r2SCAN predicts that Heusler SnRu2Ti (#225) has a volume of 15.3 Å³/atom.
When unstrained IrV (Cmmm) is measured, the volume is 13.67 Å³/atom (diffraction). r2SCAN predicts that orthorhombic IrV (uniaxial strain ∥ [010]: -2.4%) has a volume of 13.5 Å³/atom.
In experiments on ZnS (4-layer polytype, P63mc), the volume is 19.81 Å³/atom (diffraction). HSE06 gives rock-salt ZnS (#225) a volume of 16.4 Å³/atom.
When AgAl (R-3m) is measured, the volume is 17.18 Å³/atom (diffraction). EAM (force field) gives AgAl (Pmma) a volume of 17.0 Å³/atom.
HSE06 predicts that hexagonal InZnHf4N2 (#187) has a volume of 16.2 Å³/atom.
PET-MAD-S 1.6 (machine-learned potential) gives tetragonal HfSc2Mg (#123) a volume of 23.7 Å³/atom.
r2SCAN gives monoclinic Sn3Zn3Sb4P2 (#8) a volume of 28.3 Å³/atom.
PBEsol predicts that tetragonal PbGa2Mg4Ba (#123) has a volume of 25.6 Å³/atom.